Calculated properties

r²SCAN+D4 gives Zr$_{2}$CBr$_{2}$ MXene a bulk modulus of 49 GPa.

In the lab, LiAlH4 (alpha, monoclinic, P21/c) shows a highest zone-centre phonon of 1829 cm⁻¹ (powder, 300 K, Raman spectroscopy). harmonic phonons in HSE06 (as a correction to r²SCAN's) gives LiAlH4 (space group Cmmm) a lowest HSE06 optical phonon frequency at Γ (negative if imaginary) of 184 cm⁻¹, a highest Γ-point phonon frequency without LO-TO splitting (HSE06) of 1736 cm⁻¹, a lowest HSE06 phonon frequency among modes that double the primitive cell (negative if imaginary) of 108 cm⁻¹, a largest imaginary phonon frequency (HSE06, given as negative, 0 if none) of 0 cm⁻¹, a maximum phonon frequency (HSE06) of 1811 cm⁻¹ and an average phonon frequency (HSE06) of 823 cm⁻¹.

Boltzmann equation in the hybrid HSE06 gives tetragonal Ti$_{2}$Nb$_{3}$Co$_{4}$CuGe$_{5}$ (space group I$\bar{4}$m2, tetragonal) (temperature: 300) an average κ$_{L}$ at 300 K (HSE06, BTE) of 19.29 W/(m K), a smallest principal value of the HSE06 BTE lattice thermal conductivity tensor at 300 K of 12.52 W/(m K), a highest-to-lowest directional ratio of lattice thermal conductivity κ$_{l}$ at 300 K obtained by solving the BTE with HSE06 of 1.81, an average fractional linewidth Γ/ω at T = 300 K from the HSE06 phonon BTE of 0.37 % and a coherence (tunnelling) conductivity normalised to total κ$_{L}$ at 300 K (HSE06 + BTE) of 1.59 %.

r²SCAN, Reuss's bound at 300 K gives double perovskite Ca$_{2}$MgIrO$_{6}$ a bulk modulus (Reuss bound) at 300 K calculated with r²SCAN of 140.3 GPa.